Task: estimate the r2SCAN+rVV10 result for a neutral Sb vacancy in YSb$_3$Te$_6$ (R3m).
Answer: total magnetic moment change ΔM upon vacancy formation 0.00 Bohr magnetons

Q: What does r2SCAN+rVV10 give for perovskite HoCrO$_3$?
A: The electron density-of-states effective mass is 3.75 m0, the hole density-of-states effective mass is 9.86 m0, the closest approach in energy of the next band to the lowest conduction band in the vicinity of the CBM is 0.00 eV, the m*$_e$ along the lightest axis is 1.20 m0, the heaviest principal electron mass is 1.51 m0 and the energy separation between the CBM and the opposite-spin conduction band edge is 0.00 eV.

Task: estimate the r2SCANh result for YAl7Te16O44 (P1).
Answer: mean atomic volume 14.8 Å^3/atom

Task: estimate the r2SCAN meta-GGA result for a (112)-oriented surface of calcium zinc aluminum silicide CaZn$_2$AlSi (Imm2).
Answer: ΔE$_{ads}$ of undissociated CH$_4$ at the r²SCAN level -0.15 eV

Q: What does r2SCAN+rVV10 give for TaMn3 (P3m1)?
A: The largest site-resolved magnetic moment is 3.70 Bohr magnetons, the magnetization is 0.00 T and the spin polarization ratio at the Fermi energy (absolute value) is 0.00 %.

Task: estimate the HSE06 hybrid DFT result for the lead titanium oxide PbTi$_3$O$_7$ (P2$_1$/m).
Answer: calculated electronic band gap 3.41 eV

Task: estimate the r2SCAN meta-GGA result for NiAs-type CuSn (P6$_3$/mmc).
Answer: mean atomic volume 18.6 Å^3/atom
As measured, it has a volume of 19.33 Å³/atom (diffraction).

Q: What does r2SCAN+rVV10 give for the lithium magnesium gallium telluride LiMg$_2$GaTe$_4$ (I-42m)?
A: The effective static dielectric constant seen by a point charge is 8.0.

Q: What does HSE06 hybrid DFT give for MgGa$_2$SiN$_4$ (I-42m)?
A: The calculated smallest direct band-gap energy E$_g$,dir is 4.42 eV.

Task: estimate the r2SCAN meta-GGA result for ZrIr$_2$Zn intermetallic (Fm-3m).
Answer: net magnetic moment μ 0.00 Bohr magnetons per atom

Q: What does r2SCAN meta-GGA give for the yttrium cobalt aluminum oxide Y$_7$CoAl$_{24}$O$_{48}$ (C2) (remark: the magnetic order is undecided)?
A: The net magnetic moment μ is 0.05 Bohr magnetons per atom.

Task: estimate the r2SCAN meta-GGA result for fergusonite PrNbO$_4$ (remark: 4f moments left out).
Answer: net magnetic moment μ 0.00 Bohr magnetons per atom

Task: estimate the r2SCAN meta-GGA result for a neutral Ni vacancy in NaLaNi intermetallic (Cmcm) (Ni-rich).
Answer: formation energy E$_f$ 0.35 eV

Task: estimate the r2SCAN+U result for VSbO$_5$ (P2$_1$2$_1$2$_1$).
Answer: mean atomic volume 15.2 Å^3/atom

Task: estimate the HSE06+MBD-FI (on r2SCAN+rVV10's structures) result for Ge$_3$Sb$_2$O$_9$ (P6$_3$/m) (scheme: MBD-FI, parts: layers).
Answer: interlayer binding energy (HSE06+MBD-FI) 33.4 meV Å⁻²

Q: What does HSE06 hybrid DFT give for 2H-LiTaS2 (P63/mmc)?
A: The calculated smallest direct band-gap energy E$_g$,dir is 2.13 eV and the calculated E$_{gap}$ with SO coupling is 1.12 eV.

Task: estimate the DD-r2SCANH with spin-orbit coupling result for the potassium tin selenide K$_4$SnSe$_4$ (Pnma).
Answer: DD-r²SCANH direct–fundamental gap difference E$_g$,dir − E$_g$ 0.00 eV

Q: What does r2SCAN+rVV10 give for Sc$_4$O$_4$Te$_3$ (Amm2)?
A: The net magnetic moment μ is 0.00 Bohr magnetons per atom.

Task: estimate the r2SCAN+rVV10 result for the silver telluride AgTe$_2$ (C2/m).
Answer: theoretical density 7.38 g cm⁻³, E$_{compound}$ − E$_{competing}$ phases 46 meV/atom, atomisation energy per atom 2.72 eV atom⁻¹ and DOS(E$_F$) 0.44 per eV per atom

Q: What does r2SCAN meta-GGA give for cubic ZrOS?
A: The E$_{form}$ is -2.80 eV atom⁻¹.

Q: What does DFT (PBEsol) give for CuNb$_2$CS$_2$ (P3m1)?
A: The E$_{form}$ is -0.81 eV atom⁻¹.

Q: What does r2SCAN meta-GGA give for a (001)-oriented surface of Au$_2$CdSn intermetallic (Pm)?
A: The E$_{surf}$ is 0.61 J m⁻².

Task: estimate the the study of doping limits (r2SCAN, against HSE06's band edges) result for the dysprosium selenide Dy$_2$Se$_3$ (Pnma).
Answer: E$_{CBM}$ − E$_{pin}$ for n-type doping -1.219 eV and E$_F$ − E$_V$ at the p-type doping limit -0.15 eV

Task: estimate the r2SCAN meta-GGA result for the silver niobium oxide AgNbO$_3$ (C2/m).
Answer: G 22 GPa and elastic modulus 59 GPa